Task: estimate the PBE result for a two-dimensional (2D) nanosheet of NbSeS.
Answer: D(E) averaged from about 0.2 eV below to about 0.2 eV above EF 0.897 states/eV per atom

Q: What does PET-MAD-S 1.6 (machine-learned potential) give for BiTaK2O6 (space group P4/mmm)?
A: The modulus of rigidity (Hill average) is 108.5 GPa, the Hill-averaged Young's modulus is 260.2 GPa, the elastic stiffness coefficient c11 is 363.5 GPa, the elastic stiffness coefficient c12 is 46.65 GPa, the elastic stiffness coefficient c13 is 35.82 GPa and the elastic stiffness coefficient c33 is 332.7 GPa.

Task: estimate the rSCAN result for gamma-triphosphorus pentanitride (-3.6% biaxial strain in the (001) plane, other dimensions held).
Answer: hole eff. mass (directional harmonic avg.) 0.986 m_0, E_strained − E_unstrained 51.37 meV per atom and average in-plane stress (σxx + σyy)/2 (tensile > 0) -25.90 GPa

Q: What does HSEsol give for a two-dimensional (2D) nanosheet of ScBiSeTe2 (+2.4% uniaxial strain along a shortest lattice vector)?
A: The computed Eg^dir is 1.449 eV.

Q: What does PBEsol give for Zn2Li (space group P63/mmc) (on the lattice of MgZn2) (remark: doubtful)?
A: The D(E) averaged from about 0.4 eV below to about 0.4 eV above EF is 0.293 states/eV per atom.

Q: What does PBE give for indium(III) phosphide (InP)?
A: The ΔEf is -0.24 eV per atom.
Experiment gives InP (F-43m) a formation enthalpy of -88.7 kJ/mol (298 K).

Q: What does PBE give for titania (TiO2) (space group P42/nmc) (on the lattice of HfO2)?
A: The computed Eg^dir is 2.104 eV.
When unstrained TiO2 (anatase, I41/amd) is measured, the smallest direct gap is 3.98 eV (experiment quoted from earlier work).

Task: estimate the LDA result for ZrHfN2 (space group P4/mmm).
Answer: ΔEf -2.20 eV per atom

Q: What does PBE give for cubic cadmium(II) sulfide (space group F-43m) (-0.75% biaxial strain in the (111) plane)?
A: The computed Eg^dir is 1.042 eV.
In the lab, unstrained CdS (cubic, F-43m) shows a band gap of 2.41 eV.

Q: What does SevenNet-0+D3(BJ) (machine-learned potential) give for RbLuSe2 (space group R-3m) (+1.5% uniaxial strain along [0001]) (remark: without LO-TO splitting)?
A: The ω_max(Γ) is 166 cm^-1.

Task: estimate the HSE06@PBE result for Al2Ga2InAs5 (space group Cm).
Answer: computed energy gap 1.19 eV

Q: What does r²SCAN give for Cd7S5Se2 (space group I-4m2)?
A: The computed energy gap is 1.36 eV.

Task: estimate the GFN1-xTB (tight binding) result for InGa3O6 (space group R3) (+2% biaxial strain in the (0001) plane, other dimensions held).
Answer: average in-plane stress (σxx + σyy)/2 (tensile > 0) 5.724 GPa

Q: What does r²SCAN give for L12 SnMg3?
A: The D(E) averaged from about 0.2 eV below to about 0.2 eV above EF is 0.365 states/eV per atom.

Q: What does LAK give for LMP (LiMnPO4) (space group P-421m) (remark: not the ground state)?
A: The maximum spin magnetic moment on a single atom is 4.519 μ_B.
Experimentally, LiMnPO4 (olivine, Pnma) has an ordered moment of 5.2 μB (for Mn, neutron diffraction).

Task: estimate the PBEsol result for Ta2S5 (space group Pmm2).
Answer: volume per atom 22.0 Å3/atom

Q: What does rev-vdW-DF2 give for Ti4S5Se3 (space group P3m1) (P3m1 order with 10% unlike pairs) (remark: doubtful: it includes the strain energy of another functional's geometry)?
A: The ΔEf is -1.20 eV per atom.

Q: What does PBE give for Hf2WTiO8 (space group C2/m) (+0.8% biaxial strain in the (010) plane) (remark: doubtful)?
A: The D(E) averaged from about 0.4 eV below to about 0.4 eV above EF is 0.526 states/eV per atom.

Task: estimate the MACE-MPA-0 (machine-learned potential) result for GaAgPtCd (space group F-43m).
Answer: lowest zone-center optical phonon frequency (negative if imaginary) 70.48 cm^-1

Q: What does MACE-MPA-0 (machine-learned potential) give for Co2Ru2NbTa (space group Imm2) (-0.5% uniaxial strain along [010])?
A: The volume per atom is 14.1 Å3/atom.

Task: estimate the PET-OMat-S (machine-learned potential) result for tantalum arsenide (TaAs) (space group F-43m).
Answer: volume per atom 24.5 Å3/atom

Task: estimate the r²SCAN result for MoW3 (space group R-3m) (+2.4% biaxial strain in the (11-20) plane).
Answer: c-axis lattice parameter 2.816 Å, theoretical density 16.43 g/cm³, average distance from each atom to its closest neighbor 2.729 Å, shortest bond length from Mo to its first coordination sphere 2.729 Å, maximum first-shell Mo–neighbour separation r_max 2.816 Å and lattice strain Δd/d0 of the (11-20) planes -1.954 %

Task: estimate the PBEsol result for a two-dimensional (2D) nanosheet of GaInS2 (+2% biaxial strain in its plane).
Answer: computed energy gap 1.64 eV

Q: What does optB88-vdW give for MoWNb2S8 (space group Pmm2) (+1% biaxial strain in the (010) plane)?
A: The D(E) averaged from about 0.4 eV below to about 0.4 eV above EF is 0.427 states/eV per atom.

Q: What does r²SCAN give for Zr2LaKO6 (space group I-42m) (-2.4% biaxial strain in the (001) plane)?
A: The hole eff. mass (directional harmonic avg.) is 1.332 m_0, the E_strained − E_unstrained is 15.81 meV per atom and the average in-plane stress (σxx + σyy)/2 (tensile > 0) is -7.542 GPa.

Q: What does PBE give for Cu6PtCo (space group P-6m2)?
A: The ΔEf is 0.05 eV per atom.

Q: What does PET-OMAD-S (machine-learned potential) give for HgSn2SeTe2 (space group P-3m1)?
A: The elastic stiffness coefficient c44 is 7.62 GPa.

Task: estimate the r²SCAN result for MnP-type tungsten phosphide (-1% uniaxial strain along [100]).
Answer: computed energy gap 0.00 eV
Experimentally, unstrained WP (Pnma) has a band gap of 0 eV (a metal, no gap).

Q: What does PBEsol give for Ni8GeSi7 (space group Cm) (-0.5% biaxial strain in the (001) plane)?
A: The cell length a is 11.07 Å, the unit-cell parameter b is 6.652 Å, the c-axis lattice parameter is 5.179 Å, the theoretical density is 6.435 g/cm³, the average distance from each atom to its closest neighbor is 2.271 Å and the shortest bond length from Ni to its first coordination sphere is 2.251 Å.

Q: What does GFN1-xTB (tight binding) give for Bi6Te5Se (space group P3m1)?
A: The volume per atom is 30.1 Å3/atom.

Task: estimate the r²SCAN result for ZrTiGe2 (space group Cmmm) (at 5 GPa).
Answer: volume per atom 17.0 Å3/atom

Q: What does HSE06 give for tetragonal SrZrO3 (space group I4/mcm)?
A: The computed Eg^dir is 5.383 eV.